DFT results

At the SCAN+rVV10 level, HfZrMg<sub>10</sub> (C2/m) shows a mean atomic volume of 21.8 Å^3/atom. According to MACE-MPA-0 (machine-learned potential), Y<sub>4</sub>CNO<sub>2</sub> (I4/mmm) has a mean atomic volume of 14.8 Å^3/atom. At the PBEsol level, zirconium(IV) sulfide (ZrS<sub>2</sub>) (P2<sub>1</sub>/m) shows a mean atomic volume of 19.6 Å^3/atom. According to rVV10, Sn<sub>2</sub>ZrSe<sub>6</sub> (R-3) (under biaxial strain of -3.6% in the (0001) plane) has a mean atomic volume of 26.2 Å^3/atom. In the lab, Bi2Te2S (R-3m) shows a volume of 32.29 Å³/atom (diffraction). According to BEEF-vdW, tetradymite (Bi<sub>2</sub>Te<sub>2</sub>S) has a mean atomic volume of 34.2 Å^3/atom. According to PBEsol, La5ScO9 (Cm) has a mean atomic volume of 15.5 Å^3/atom. At the PET-MAD-S 1.6 (machine-learned potential) level, NbW<sub>3</sub>Mo<sub>2</sub>C<sub>3</sub> (P3m1) shows a mean atomic volume of 12.7 Å^3/atom. Measurements on unstrained TiS2 (C2/m) find a volume of 39.12 Å³/atom (diffraction). At the OFR2 level, cubic titanium(IV) sulfide (Fd-3m) (under biaxial strain of -2.25% in the (110) plane) shows a mean atomic volume of 18.5 Å^3/atom. At the r2SCAN level, Mg4SnSiO8 (P3m1) shows a mean atomic volume of 11.3 Å^3/atom. According to SCAN+rVV10, BaSrPt<sub>2</sub>As<sub>2</sub> (P-3m1) has a mean atomic volume of 24.2 Å^3/atom. According to PET-OMAD-S (machine-learned potential), Ir7Ru (P-6m2) has a mean atomic volume of 13.9 Å^3/atom. According to r2SCAN, LaPt<sub>3</sub>Zn<sub>2</sub> (P6/mmm) has a mean atomic volume of 18.0 Å^3/atom. At the r2SCAN+rVV10 level, Sr<sub>2</sub>Zn<sub>2</sub>In<sub>2</sub>GaPb<sub>3</sub> (C2) shows a mean atomic volume of 26.9 Å^3/atom. According to MACE-MPA-0 (machine-learned potential), Ba<sub>2</sub>LaLuPd<sub>4</sub>P<sub>4</sub> (C2/m) has a mean atomic volume of 22.1 Å^3/atom. According to HSE06, InCu2BTe2Se2 (P1, triclinic) has a mean atomic volume of 23.3 Å^3/atom. According to r2SCAN, Zn4SSeTe2 (R3m) has a mean atomic volume of 24.8 Å^3/atom. According to PBEsol, Sc<sub>2</sub>MnRu<sub>2</sub>Sn (C2/m) has a mean atomic volume of 16.1 Å^3/atom. According to r2SCAN+D3(BJ)-ATM+SOC, Zr3CuZn2 (P4mm) has a mean atomic volume of 17.9 Å^3/atom. At the r2SCAN+rVV10 level, TlCdInI3Br3 (P1) shows a mean atomic volume of 36.8 Å^3/atom. Experiment gives Sc2Te3 (Fddd) a volume of 29.41 Å³/atom (298 K, diffraction). According to PBEsol, scandium sesquitelluride (Sc<sub>2</sub>Te<sub>3</sub>) (C2/c) has a mean atomic volume of 28.7 Å^3/atom. At the r2SCAN level, Sc<sub>2</sub>RuAg<sub>2</sub> (I4/mmm) shows a mean atomic volume of 17.7 Å^3/atom. At the r2SCAN level, YAlTe<sub>3</sub> (P2<sub>1</sub>/m) shows a mean atomic volume of 36.2 Å^3/atom. At the r2SCAN level, Ga<sub>2</sub>GeTe (I-42d) (under biaxial strain of +2% in the (001) plane) shows a mean atomic volume of 27.1 Å^3/atom. According to r2SCAN+D3(BJ), Ti<sub>2</sub>AlN (R3m) has a mean atomic volume of 12.9 Å^3/atom.